Computed values

Formula; Space group; System; experiment; Theory; Remark; Result
Li2MgNi3H9; P-3m1; -; -; LAK; -; calculated band-gap energy 0.0 eV
CoPt3Se8; R-3m; freestanding sheet, 2 layers; -; HISS; -; average DOS within approximately ±0.2 eV of the Fermi level 0.219 states/eV per atom
In2TeS4; I4/m; (100) surface plane, 14.5 Å film; -; SCAN; doubtful: it includes the strain energy of another functional's geometry; surface energy σ 0.3 J m-2
CsRbI2Cl12; R-3m; -; -; TASK; -; median energy of optical transitions 5.449 eV
RaWF6; R-3m; neutral Li interstitial defect, 24-atom cell, from the pure elements; -; GGA-PBEsol; doubtful: it relaxed to a cell whose proportions differ from the given one's by over 8%; E_f -0.3 eV
Nb8RuAl3C4; Imm2; -; -; r2SCAN meta-GGA; -; average DOS within approximately ±0.4 eV of the Fermi level 0.387 states/eV per atom
IrCu3; R-3m; (11-20) surface plane, 6.5 Å film; -; HSE06 hybrid DFT; -; average DOS within approximately ±0.2 eV of the Fermi level 0.408 states/eV per atom
ZrSe2; R-3m; freestanding sheet, 4 layers; ZrSe2 (P-3m1): ionisation energy 6.12 eV (single crystal, (001) face, photoemission); rVV10; -; E_vac − E_VBM 5.7 eV